DFT results

crystal & symmetry & system & method & remark & average volume per atom [Å³ per atom] & experimental value \\
\hline
Li2Pd3B & P4332 & - & B3LYP & - & 13.5 & volume = 12.83 Å³/atom (diffraction) \\
LiBH4 & Pnma & - & RPBE & it relaxed far from the starting structure & 9.8 & - \\
orthorhombic Ba1 O8 Se1 V2 & Pnma, no. 62 & - & r²SCAN & - & 14.2 & volume = 14.02 Å³/atom (296 K, diffraction) \\
fluorite CdF$_{2}$ & - & structure relaxed at the r²SCAN level & AFQMC & in a supercell of 6 atoms, carried to the infinite crystal by the RPA & 12.9 & volume = 13.03 Å³/atom (diffraction) \\
orthorhombic Cs1 Dy1 Te3 Zn1 & Cmcm, no. 63 & - & LAK & - & 38.1 & volume = 35.46 Å³/atom (153 K, diffraction) \\
orthorhombic Dy4 Ga1 S9 Sb1 & Aea2, no. 41 & - & vdW-DF2 & - & 24.0 & volume = 21.73 Å³/atom (293 K, diffraction) \\
beta-LiAl & Fd-3m, no. 227 & - & SCAN & - & 15.9 & - \\
monoclinic O3 Sm2 & C2/m, no. 12 & - & BLYP & - & 15.8 & volume = 14.97 Å³/atom (diffraction) \\
trigonal S1 Se1 Zr1 & P3m1, no. 156 & - & HSE & - & 27.1 & - \\
potassium blue bronze (K$_{3}$Mo$_{10}$O$_{30}$) & - & - & PBE+U & - & 15.1 & volume = 14.08 Å³/atom (diffraction) \\
hexagonal Ge3 La5 & P6$_{3}$/mcm, no. 193 & - & revPBE+D3 & - & 29.0 & - \\
C11b WSi$_{2}$ & - & - & PBE0 & - & 13.3 & volume = 13.48 Å³/atom (diffraction) \\
hexagonal Laves phase NbFe$_{2}$ & - & - & r2SCAN0 & - & 14.5 & - \\
D8m Cr$_{5}$Si$_{3}$ & - & - & B3LYP & - & 13.9 & volume = 12.18 Å³/atom (diffraction) \\
MgCu2-type ScAl$_{2}$ & - & - & B3LYP & - & 18.3 & - \\
ε-TeI$_{4}$ & - & - & BEEF-vdW & - & 50.5 & - \\
chalcopyrite CdGeAs$_{2}$ & - & - & PBE+D3 & - & 25.2 & - \\
hexagonal LaBr$_{3}$ & P6$_{3}$/m, no. 176 & - & optB88-vdW & - & 31.1 & volume = 30.98 Å³/atom (diffraction) \\
hexagonal close-packed Y & - & - & revPBE & - & 33.8 & volume = 33.79 Å³/atom (diffraction) \\
Ca2AlNbO6 & P21/c & - & revPBE+D3 & - & 11.1 & - \\
cadmoselite (CdSe) & - & - & PET-OMATPES (a learned potential that was trained on r2SCAN), at its own relaxed structure and not DFT's & - & 29.0 & volume = 28.05 Å³/atom (diffraction) \\
KBO2 & R-3c & - & r²SCAN & - & 14.2 & volume = 14.37 Å³/atom (diffraction) \\
tetragonal Au2 Hf1 & I4/mmm, no. 139 & - & PBE0 & - & 18.4 & - \\
orthorhombic N5 Ta3 & Cmcm, no. 63 & - & AM05 & - & 12.7 & volume = 12.73 Å³/atom (diffraction) \\